Formula & Symmetry & Case & Method & Remark & Average volume per atom [Å3/atom] & expt. \\
\hline
TaHg3 & #187 & - & TM & - & 20.0 & - \\
magnesium bromide & #122 & - & GAM & - & 35.5 & - \\
Hg6S4SeTe & #156 & -1% uniaxial strain along [11-20] & PBEsol & - & 27.5 & - \\
wurtzite-stannite Ag2HgSnSe4 & - & +1% uniaxial strain along [001] & SOGGA & - & 27.1 & unstrained Ag2HgSnSe4 (Pmn21): volume 27.13 Å³/atom (diffraction) \\
VWIr10 & #44 & - & SG4 & - & 14.0 & - \\
A15 V3Sb & - & - & r²SCAN & - & 14.8 & volume 15.07 Å³/atom (diffraction) \\
Au2InBi & #123 & -2.25% uniaxial strain along [100] & PBEsol & - & 23.8 & - \\
chalcopyrite CdSiAs2 & I-42d & - & r²SCAN & - & 24.0 & - \\
AgInGeSe4 & #82 & - & PBEsol & - & 25.4 & - \\
CaRuAs & #129 & - & BEEF-vdW & - & 20.6 & - \\
ZnPb4S2Se3 & #119 & - & SevenNet-l3i5 (machine-learned potential) & - & 35.0 & - \\
GdScSi & #139 & +3% biaxial strain in the (001) plane & MACE-MPA-0 (machine-learned potential) & - & 24.0 & - \\
BaAg2HfTeS2Se & #1 & - & PBEsol & - & 26.8 & - \\
ZrICl & #1 & Cm order & rVV10 & - & 28.9 & - \\
Cu5AuAg2In6Sn2 & #42 & +2.4% biaxial strain in the (010) plane & r²SCAN & - & 19.5 & - \\
NbSnS2Se2 & P-3m1 & - & r²SCAN+rVV10 & - & 22.5 & - \\
PbHfSiO5 & C2/c & +0.75% biaxial strain in the (100) plane & MACE-MPA-0 (machine-learned potential) & - & 14.2 & - \\
LaBi2O4Cl & P4/mmm & +0.5% biaxial strain in the (001) plane & PBEsol+D3(BJ)-ATM & - & 17.0 & - \\
NaGaCl3Br & #8 & -1.2% uniaxial strain along [010] & r²SCAN & - & 29.6 & - \\
K2PbTa2O7 & #139 & - & LDA & - & 13.9 & - \\
HfNbO4 & #7 & - & r²SCAN & doubtful: differences from other cells or methods may come from unequal k-meshes, smearings or other settings & 10.9 & - \\
CrAsSe4 & #12 & spins parallel & r²SCAN+rVV10 & - & 21.9 & - \\
Pt3Cu4 & #160 & -2% biaxial strain in the (0001) plane & r²SCAN & - & 13.1 & - \\
Hf4SnS9Se & #156 & at 2 GPa & HSE06+D3 & - & 21.6 & - \\
Pd2AgCu3 & #139 & I4/mmm order with 67% unlike pairs & EAM (force field) & - & 14.0 & - \\
PbCdSn2Se4 & #66 & - & PBEsol & - & 25.9 & - \\
Ta5WRu4 & #123 & - & PET-OMat-S (machine-learned potential) & - & 16.2 & - \\
ZnMg3S4 & P-43m & - & MACE-MPA-0 (machine-learned potential) & - & 25.3 & - \\
C4F6 & #166 & - & SevenNet-l3i5+D3(BJ) (machine-learned potential) & - & 13.0 & - \\
MoReTe4 & P-6m2 & at 6 GPa & r²SCAN+rVV10 & - & 23.1 & - \\
Ti4Mn & #87 & - & HSE06 & - & 15.6 & - \\
SrLi2Y3S6 & #12 & - & PET-OMat-S (machine-learned potential) & - & 22.0 & - \\